{"compound": "Ta4GaTe4Se4", "space_group": "F-43m", "method": "r²SCAN", "volume per atom [Å³/atom]": 25.3, "measured": "volume 24.51 Å³/atom (295 K, diffraction)"}
{"compound": "triclinic H2SeO3", "space_group": "P1, No. 1", "method": "PET-MAD-S 1.6+D3(BJ) (machine-learned potential)", "volume per atom [Å³/atom]": 10.8}
{"compound": "trigonal CoIr2Si6", "space_group": "P-3m1, No. 164", "system": "+1% strain applied along the [1-100] axis", "method": "GGA-PBE", "unit-cell edge length a [Å]": 3.984, "unit-cell parameter c [Å]": 9.772, "density [g cm⁻³]": 7.624, "average nearest-neighbor distance [Å]": 2.389, "minimum distance from Si to its nearest neighbors [Å]": 2.294, "longest Si–neighbour distance in the first coordination sphere [Å]": 2.952}
{"compound": "trigonal TaNbCN", "space_group": "P3m1, No. 156", "method": "MS2", "density of electronic states g(E) within roughly 0.2 eV on either side of the Fermi level [states/eV per atom]": 0.404, "mean carrier speed at the Fermi energy [10⁵ m/s]": 4.559}
{"compound": "cubic perovskite SrFeO3", "system": "NSP calculation", "method": "GGA-PBEsol", "remark": "doubtful", "density of electronic states g(E) within roughly 0.4 eV on either side of the Fermi level [states/eV per atom]": 1.238}
{"compound": "orthorhombic Zr3NbTi4Si8", "space_group": "Pmm2, No. 25", "method": "revPBE", "density of electronic states g(E) within roughly 0.4 eV on either side of the Fermi level [states/eV per atom]": 0.577}
{"compound": "monoclinic Ge2Ga2Te5", "space_group": "Cm, No. 8", "method": "GGA-PBE", "volume per atom [Å³/atom]": 29.0}
{"compound": "Ge2PtS3Se3", "system": "two-dimensional crystal, in-plane strain: +0.5%, biaxial", "method": "HSE06@PBE", "calculated energy gap [eV]": 1.17}
{"compound": "tetragonal WGe2", "space_group": "I4/mmm, No. 139", "method": "GGA-PBE", "density of electronic states g(E) within roughly 0.2 eV on either side of the Fermi level [states/eV per atom]": 0.302, "mean carrier speed at the Fermi energy [10⁵ m/s]": 4.564}
{"compound": "monoclinic ordered ZnS0.1Se0.8Te0.1", "space_group": "Cm, No. 8", "method": "GGA-PBE", "remark": "doubtful: it includes the strain energy of another functional's geometry", "formation energy per atom [eV per atom]": -0.67}
{"compound": "TiZrSi4", "space_group": "F222", "method": "PET-OMAD-S (machine-learned potential)", "volume per atom [Å³/atom]": 15.1}
{"compound": "orthorhombic HoEuReB2", "space_group": "Pnma, No. 62", "method": "PBE+U", "formation energy per atom [eV per atom]": 0.09}
{"compound": "rhombohedral Ta2Nb2WC5", "space_group": "R-3m, No. 166", "system": "-1% (0001) biaxial strain", "method": "r²SCAN", "remark": "doubtful: the k-mesh, or the interpolation on it, may be too coarse", "density of electronic states g(E) within roughly 0.2 eV on either side of the Fermi level [states/eV per atom]": 0.355}
{"compound": "hexagonal Fe3TlTe3", "space_group": "P6_3/m, No. 176", "method": "GGA-PBEsol", "unit-cell edge length a [Å]": 9.186, "unit-cell parameter c [Å]": 4.146, "density [g cm⁻³]": 8.274, "average nearest-neighbor distance [Å]": 2.670, "minimum distance from Tl to its nearest neighbors [Å]": 3.389, "longest Tl–neighbour distance in the first coordination sphere [Å]": 3.462, "measured": "a = 9.35, c = 4.223 Å (diffraction)"}
{"compound": "rhombohedral AgGaOTe", "space_group": "R3m, No. 160", "method": "DFT-LDA", "unit-cell edge length a [Å]": 3.096, "unit-cell parameter c [Å]": 25.75, "density [g cm⁻³]": 7.485, "average nearest-neighbor distance [Å]": 2.498, "minimum distance from Ag to its nearest neighbors [Å]": 3.096}
{"compound": "rhombohedral Na5F3Cl2", "space_group": "R-3m, No. 166", "system": "at 3 GPa", "method": "GGA-PBEsol", "directional harmonic mean hole mass ⟨1/m_h*⟩⁻¹ [m₀]": 1.131}